Within r2SCAN, Cr3Lu2O12 (Fddd, No. 70) is found to have a shear modulus of elasticity of 34 GPa and a modulus of elasticity of 89 GPa. CuTiSi (Pnma, No. 62) was studied in r2SCAN, where its K_0 equals 161 GPa. Within HSE06, tetragonal indium monotelluride is found to have a calculated smallest direct band-gap energy E_g,dir of 0.20 eV and a calculated band gap with SOC of 0.15 eV. Experimentally, it has a band gap of 0.4 eV (tetragonal TlSe-type, 77 K, scanning tunnelling spectroscopy). The (0001) surface of Sc3ZrN (R-3m) was studied in r2SCAN, where its surface energy per unit area equals 1.34 J m⁻². Within r2SCAN, MnIrTe4 (P2/m) (remark: the magnetic order is undecided) is found to have a net magnetic moment μ of 0.61 μB per atom. TiCr2N2H (P-3m1, No. 164) was studied in PBEsol, where its shear modulus of elasticity equals 167 GPa and its modulus of elasticity equals 422 GPa. ordered LiBaMgAlGe0.5Si0.5N4 (C2, No. 5) was studied in r2SCAN, where its calculated bandgap energy equals 2.87 eV. CsSr2Ir2Si7 (Cmcm) was studied in r2SCAN, where its density equals 5.82 g/cm³, its energy above the lowest-energy combination of other phases equals 58 meV/atom, its cohesion energy equals 4.77 eV/atom and its D(E_F) equals 0.31 per eV per atom. BeCN2 (Cmc21, No. 36) was studied in HSE06, where its calculated smallest direct band-gap energy E_g,dir equals 3.49 eV. Within r2SCAN, a (0001) slab of TlZr4C2 (P63/mmc, No. 194) is found to have a surface energy per unit area of 1.68 J m⁻². Within r2SCAN+rVV10, La3BiTe3 (R3c) is found to have an atomic volume of 32.7 Å³/atom. A (21-31) slab of Ga2Rh3Ca (P6/mmm, No. 191) was studied in r2SCAN, where its surface energy per unit area equals 1.58 J m⁻². NiTaK2As2 (P-4m2, No. 115) was studied in r2SCAN+rVV10, where its net magnetic moment μ equals 0.00 μB per atom. TaRu2 (I4/mmm) was studied in r2SCAN, where its net magnetic moment μ equals 0.00 μB per atom. half-Heusler IrTiAs was studied in r2SCAN, where its net magnetic moment μ equals 0.00 μB per atom. W2TiN3 (R32, No. 155) was studied in r2SCAN, where its shear modulus of elasticity equals 244 GPa and its modulus of elasticity equals 603 GPa.